Computed values

tetragonal PbGaAlO4 (space group P4/nbm, no. 125) / MACE-MPA-0 (machine-learned potential) / lowest zone-centre optic mode frequency (negative when imaginary) -77.99 cm⁻¹
tetragonal Pd2PtSn (space group P4/mmm, no. 123), -4.5% biaxial strain parallel to (001), zero out-of-plane strain / HSE06 / calculated band gap 0.0 eV
SrScS2Cl (space group C2/m) / PBEsol (remark: without LO-TO splitting) / highest-frequency Γ mode without LO–TO splitting 336 cm⁻¹
ScRhCoCd (space group Imm2) / PBEsol (remark: doubtful) / spin polarization P close to the Fermi level -28.39 %
monoclinic HgTl2SnBr4 (space group C2/m, no. 12) / PBEsol / formation enthalpy -0.8 eV atom⁻¹
hexagonal Ta4Co3 (space group P6/mmm, no. 191) / PET-OMat-S (machine-learned potential) / bulk modulus 204 GPa
cubic CuAt (space group F-43m, no. 216) / HISS / volume per atom 31 A^3/atom
ScBiO4 (space group Cmmm) / PET-OMAD-S (machine-learned potential) / volume per atom 13 A^3/atom
monoclinic Ni2PtB3 (space group C2/m, no. 12) / r²SCAN / DOS near EF (about ±0.4 eV) 0.233 states/eV per atom / highest Γ-point phonon frequency of the simulation cell 771.9 cm⁻¹ / alloy formation enthalpy from the R-3m parent compounds PtB and NiB -13.88 meV per atom
cubic LiCu3TiSe4 (space group P-43m, no. 215) / PBEsol / formation enthalpy -0.7 eV atom⁻¹
monoclinic Lu2S2O6ClF (space group Pm, no. 6) / HSE06 / calculated band gap 6.6 eV
tetragonal Zr2Ti2PbAs (space group I4mm, no. 107), with the lattice vectors of Zr2Ti2PbSb / PBEsol+DMFT / calculated band gap 0.0 eV
rhombohedral Hg2Ga2Se3Te (space group R3m, no. 160) / rVV10 (remark: without LO-TO splitting) / highest-frequency Γ mode without LO–TO splitting 240 cm⁻¹
cubic TiTaCr4 (space group F-43m, no. 216), +1% (110) biaxial strain / SCAN+rVV10 / DOS near EF (about ±0.2 eV) 0.577 states/eV per atom / strain energy Es 2.898 meV per atom / half-trace of the in-plane stress tensor (compression negative) 3.406 GPa
monoclinic CaYZn (space group Cm, no. 8) / HISS+SOC / volume per atom 29 A^3/atom
rhombohedral ZrS2 (space group R-3m, no. 166), 1.5 GPa / PET-OMAD-S+D3(BJ) (machine-learned potential) / lowest zone-centre optic mode frequency (negative when imaginary) 171.4 cm⁻¹
hexagonal CsScS2 (space group P63/mmc, no. 194), 1.5 GPa / r2SCAN+D3(BJ)-ATM / calculated band gap 2.0 eV
Pt3In2Te2 (space group R-3m) / AM05 / DOS near EF (about ±0.2 eV) 0.394 states/eV per atom
orthorhombic Sc2SiO5 (space group Cmc21, no. 36) / HSE12 / volume per atom 11 A^3/atom
tetragonal La4P3Se (space group I4/mmm, no. 139) / SevenNet-0 (machine-learned potential) / formation enthalpy -1.7 eV atom⁻¹
cubic Ba2RhVO6 (space group Fm-3m, no. 225) / WC / volume per atom 12 A^3/atom
α-ZnP2 (space group P43212), +1% biaxial strain in the (001) plane / PBEsol / lowest zone-centre optic mode frequency (negative when imaginary) 57.82 cm⁻¹ / orientationally averaged electronic relative permittivity εr,∞ 10.30 / direction-averaged n(0) 3.209; vs lab value: unstrained ZnP2 (P41212): refractive index = 3.115 (single crystal, at 632.8 nm, along c, 293 K)
tetragonal PoGa2Te4 (space group I4/m, no. 87) / PBEsol / bulk modulus 22 GPa
monoclinic SrCa5Se6 (space group C2/m, no. 12) / HSE06 / calculated band gap 3.1 eV
cubic ordered Cd0.75Zn0.25S (space group P-43m, no. 215), 3 GPa / r²SCAN / κl,avg (300 K) 7.574 W/(m·K) / average κL at 300 K (isotopically pure) 7.887 W/(m·K)
hexagonal Hf6PtAl2 (space group P-62m, no. 189), -1% (11-20) biaxial strain / r²SCAN / strain perpendicular to the (11-20) plane 0.798 %
orthorhombic TiIn (space group Pmma, no. 51) / r²SCAN / crystallographic density Dx 7.063 g/cm3 / average nearest-neighbor distance 2.899 Å / lattice parameter a 4.898 Å / unit-cell parameter b 3.017 Å / c lattice constant 5.177 Å / mean In-site bond distance (CN = 12) 3.012 Å
InGa2BP4 (space group Pm) / rMS-RPBEl (remark: doubtful: it includes the strain energy of another functional's geometry) / formation enthalpy -0.1 eV atom⁻¹
monoclinic BiSbV2O8 (space group P2, no. 3), +3% (100) biaxial strain / r²SCAN / lattice parameter a 5.298 Å / unit-cell parameter b 5.803 Å / c lattice constant 6.760 Å / crystallographic density Dx 4.518 g/cm3 / average nearest-neighbor distance 1.764 Å / smallest first-neighbour distance of vanadium 1.675 Å
tetragonal BeCN2 (space group I-4m2, no. 119), uniaxially strained by +2% along [001], zero transverse strain / r²SCAN / strain energy Es 5.193 meV per atom / uniaxial stress (tension positive) 9.216 GPa
monoclinic MgCdZn2TeS3 (space group Cm, no. 8) / PBEsol / bulk modulus 60 GPa
rhombohedral TaNbCo3Ni (space group R3m, no. 160) / PBEsol (remark: without LO-TO splitting) / highest-frequency Γ mode without LO–TO splitting 387 cm⁻¹